Computed values

## (101̄1) ScRuP surface (#189)
r2SCAN results
E_vac − E_F: 3.21 eV

## ZnInGaTe₄ (#82)
r²SCAN+rVV10 results
crystallographic density D_x: 5.67 g cm⁻³
energy above the lowest-energy combination of other phases: 1 meV atom⁻¹
cohesive energy E_c: 2.92 eV atom⁻¹

## Sc₂W₃Ge₄ (#62)
r2SCAN results
crystallographic density D_x: 10.46 g cm⁻³
cohesive energy E_c: 5.65 eV atom⁻¹
density of states at the Fermi energy: 0.37 per eV per atom

## (101̄7) Mg₂CdWO₆ surface (#146)
r2SCAN results
surface energy σ: 1.00 J m⁻²

## Rb₂Hg₃Se₄ (#72)
G₀W₀@r²SCAN (with r²SCAN's spin-orbit coupling added) results
calculated lowest direct G₀W₀ quasiparticle gap including SOC: 2.56 eV
calculated G₀W₀+SOC gap difference E_g(direct) − E_g(fundamental): 0.07 eV

## LaZrPt (#129)
r2SCAN results
crystallographic density D_x: 9.07 g cm⁻³
energy above the lowest-energy combination of other phases: -39 meV atom⁻¹
cohesive energy E_c: 6.01 eV atom⁻¹
density of states at the Fermi energy: 0.78 per eV per atom

## lithium borocarbide (LiBC) (#194), (0001) surface plane
r²SCAN+rVV10 results
E_vac − E_F: 1.92 eV

## tantalum monoboride (TaB) (#63), species: O2
r2SCAN results
negative of the reaction energy for O₂ uptake: 7.90 eV per molecule
O₂ uptake by weight in the first reaction step: 33.4 %

## double perovskite strontium iron rhenium oxide (#87)
r2SCAN results
calculated E_g: 0.00 eV

## strontium chromate(VI) (SrCrO₄) (#88)
r²SCAN+U results
V/N: 13.8 A^3/atom
observed: SrCrO4 (P21/c): volume = 14.26 Å³/atom (diffraction)

## Sr2Zn2As3 (C2/m), (40-3) surface
r2SCAN results
surface energy σ: 0.69 J m⁻²

## Sr₂Rh₂Sb (#15), neutral vacancy on the strontium sublattice (VSr)
r2SCAN results
change in net magnetic moment per vacancy: 0.00 Bohr magnetons

## SrAg₂In₂ (#62)
r2SCAN results
bulk modulus K: 53 GPa

## Co₈Rh₁₅ZrS₃₂ (#8)
r2SCAN results
E_form: -0.67 eV atom⁻¹

## Li₉CaMg₃ (#12)
r2SCAN results
modulus of rigidity: 8 GPa
Young's modulus: 22 GPa

## TlAl31N32 (P-43m), (110) surface
r2SCAN results
surface energy σ: 2.41 J m⁻²

## dirubidium tungstate (Rb₂WO₄) (#12)
r²SCAN+rVV10 results
total magnetic moment per atom: 0.00 Bohr magnetons per atom

## HfZr₃BN₃ (#221)
r2SCAN results
bulk modulus K: 239 GPa

## Ag₈GaAl₇O₁₆ (#164)
HSE06 results
V/N: 11.2 A^3/atom

## (201̄) RbZr₅S₈ surface (#12)
r2SCAN results
E_vac − E_F: 2.79 eV

## (110) inverse spinel magnesium ferrite surface (#91)
r²SCAN+U results
VBM depth below vacuum: 5.51 eV

## ScSCl (#59)
r2SCAN results
r2SCAN-calculated ε_inf: 5.00

## Hf5N4 (I4/m)
r2SCAN results
crystallographic density D_x: 13.62 g cm⁻³
energy above the lowest-energy combination of other phases: 43 meV atom⁻¹
cohesive energy E_c: 7.37 eV atom⁻¹
density of states at the Fermi energy: 0.44 per eV per atom

## MoB (I41/amd)
PBEsol results
bulk modulus K: 330 GPa
observed: bulk modulus = 311 GPa (powder, angle-dispersive X-ray diffraction in a diamond anvil cell)

## Y2HgTl (Fm-3m)
r2SCAN results
E_form: -0.53 eV atom⁻¹

## Ni8Ir (I4/mmm)
r2SCAN results
bulk modulus K: 231 GPa

## ThRhSi3 (I4mm)
r2SCAN results
total magnetic moment per atom: 0.00 Bohr magnetons per atom

## Zn₄TeSe₃ (#121)
G0W0 with spin-orbit coupling results
calculated E_g: 2.37 eV

## Sc₄In₂O₉ (#165)
r2SCAN results
E_form: -3.14 eV atom⁻¹

## TaCu₃ (#123)
r2SCAN results
modulus of rigidity: 48 GPa
Young's modulus: 133 GPa

## Ag₂HgSnSe₄ (#82)
HSE06 results
calculated E_g: 0.54 eV

## (112̄) Mn₅Si surface (#12)
r2SCAN results
r²SCAN ΔE_ads(O): -1.51 eV
r²SCAN ΔE_ads(N): -1.08 eV
r²SCAN adsorption energy difference ΔE_N* − ΔE_O*: 0.426 eV